Computed values

According to DFT-r2SCAN, cubic MoRhCoCu (F4̄3m, cubic) (remark: not the ground state) has a volume of 13.1 Å3/atom.
According to r2SCAN+D3(BJ), Cu2SnTe3 (Imm2) has a volume of 28.1 Å3/atom.
According to SevenNet-l3i5 (machine-learned potential), orthorhombic Pb₂HgSSe₂ (Cmc2₁, orthorhombic) has a volume of 29.0 Å3/atom.
At the DFT-PBEsol level, ilmenite-type ZnTiO3 (R-3) (+1% biaxial strain in the (0001) plane) shows a volume of 10.4 Å3/atom.
When unstrained C16H24Cl2N2O4 (P-1) is measured, the volume is 8.71 Å³/atom (100 K, diffraction). At the r2SCAN+D3(BJ)-ATM level, triclinic C₁₆H₂₄Cl₂N₂O₄ (P1̄, triclinic) (+1% biaxial strain in the (001) plane) shows a volume of 8.7 Å3/atom.
According to DFT-r2SCAN, tetragonal Pb₂MgS₃ (I4/mmm, tetragonal) has a volume of 24.3 Å3/atom.
According to DFT-r2SCAN, tetragonal Si₅C₃ (P4̄m2, tetragonal) (at 6 GPa) has a volume of 11.5 Å3/atom.
According to DFT-r2SCAN, tetragonal Sc₄O₃ (I4/mmm, tetragonal) has a volume of 12.9 Å3/atom.
According to DFT-r2SCAN, orthorhombic MnFeCo₆ (Cmmm, orthorhombic) (remark: doubtful) has a volume of 11.3 Å3/atom.
Experiment gives unstrained VPt3 (I4/mmm) a volume of 14.58 Å³/atom (diffraction). According to DFT-r2SCAN, D022 VPt₃ (+0.75% biaxial strain in the (100) plane) has a volume of 14.9 Å3/atom.
At the DFT-r2SCAN level, tetragonal MoNi₉As₂ (P4/mmm, tetragonal) (+3.6% biaxial strain in the (110) plane) shows a volume of 11.9 Å3/atom.
According to PET-OMat-S (machine-learned potential), In4Al2Sb3As3 (P-4m2) (+2.4% biaxial strain in the (001) plane) has a volume of 31.4 Å3/atom.
Experimentally, unstrained YVO4 (I41/amd) has a volume of 13.28 Å³/atom (diffraction). According to DFT-PBEsol, scheelite-type YVO₄ (I4₁/a, tetragonal) (+2.4% biaxial strain in the (100) plane) has a volume of 11.9 Å3/atom.
At the DFT-r2SCAN level, tetragonal WPd₄ (I4/m, tetragonal) shows a volume of 14.9 Å3/atom.
According to r2SCAN+D3(BJ), trigonal MgZn₂O₃ (P3m1, trigonal) (+1.2% uniaxial strain along [11-20]) has a volume of 11.7 Å3/atom.
Measurements on unstrained AgIn2 (I4/mcm) find a volume of 22.17 Å³/atom (diffraction). According to DFT-HSE06, phi-AgIn2 (I4/mcm) (-1.5% uniaxial strain along [001]) has a volume of 22.6 Å3/atom.